First-principles data

Crystal & System & Theory & Remark & Result & lab value \\
\hline
hexagonal mercury oxide & - & PBE+D3(BJ) & - & mean atomic volume 16.9 Å3/atom & HgO (Imm2): volume = 16.13 Å³/atom (diffraction) \\
nickel(II) metavanadate & freestanding sheet, strained +0.5% along both in-plane axes & PBEsol+U & doubtful & hole effective mass (harmonic mean over directions) 2.336 m₀ & - \\